ThTe (space group Pm-3m) was studied in r2SCAN meta-GGA, where its compression modulus equals 87 GPa. As measured, it has a bulk modulus of 102 GPa (high-pressure X-ray diffraction).

Within r2SCAN meta-GGA, BaMgP4Zn4 (space group P-3m1) is found to have a compression modulus of 72 GPa.

Within r2SCAN meta-GGA, TaFeB (space group P-62m) is found to have a compression modulus of 262 GPa.

Within r2SCAN+rVV10, Rb2Pt3Te4 (space group Fmmm) is found to have a compression modulus of 24 GPa.

Within r2SCAN meta-GGA, B2Li3Mg2Ti2 (space group P-6m2) is found to have a compression modulus of 49 GPa.

Mo2Ta7W9 (space group P-3m1) was studied in r2SCAN meta-GGA, where its compression modulus equals 267 GPa.

Within GGA-PBE, HfMoTi (space group Cmcm) is found to have a compression modulus of 146 GPa.

C15b GdMgNi4 was studied in r2SCAN meta-GGA, where its compression modulus equals 131 GPa.

B3Ru4W3 (space group P63mc) was studied in r2SCAN meta-GGA, where its compression modulus equals 330 GPa.

Ca3F3N (space group Pm-3m) was studied in r2SCAN meta-GGA, where its compression modulus equals 82 GPa.

L12 InLa3 (space group Pm-3m) (ISPIN = 1) was studied in r2SCAN meta-GGA, where its compression modulus equals 39 GPa.

B2O6Tl2Zr (space group R-3m) was studied in r2SCAN+rVV10, where its compression modulus equals 68 GPa.